Crystal, Space group, Case, measured, Method, Mean atomic volume [Å³/atom]
TiHf₃N₄, "Pm-3m, cubic", -, -, r2SCAN, 11.2
B2 cobalt monoaluminide, -, +1.5% (111) biaxial strain, -, r2SCAN, 11.5
InAlN2, P3m1, +1.6% biaxial strain in the (0001) plane, -, PBE, 13.5
silver monoiodide, "Fm-3m, cubic", -, AgI (P6mm): volume = 34.45 Å³/atom (diffraction), SCAN, 28.2
aluminium, -, +1.6% (111) biaxial strain, unstrained Al (Fm-3m): volume = 16.41 Å³/atom (diffraction), r2SCAN, 16.3
body-centered cubic elemental sodium, -, -, "volume = 37.71 Å³/atom (5 K, diffraction)", PBEsol+SOC, 36.3
TiLiO₂, "P-3m1, trigonal", -, -, r2SCAN, 9.2
RbK3F4, Pm-3m, -, -, PBEsol, 19.5
rock-salt MgS, Fm-3m, at 10 GPa, MgS (Fm-3m) at ambient pressure: volume = 17.61 Å³/atom (diffraction), PBE, 16.4
Ti2AlB6, R-3m, -, -, r2SCAN, 8.5
Ti2CGe MAX phase, P63/mmc, -, -, MACE-MPA-0 (machine-learned potential), 13.4
AgCo₂Al, "P4/mmm, tetragonal", -, -, MACE-MPA-0 (machine-learned potential), 13.2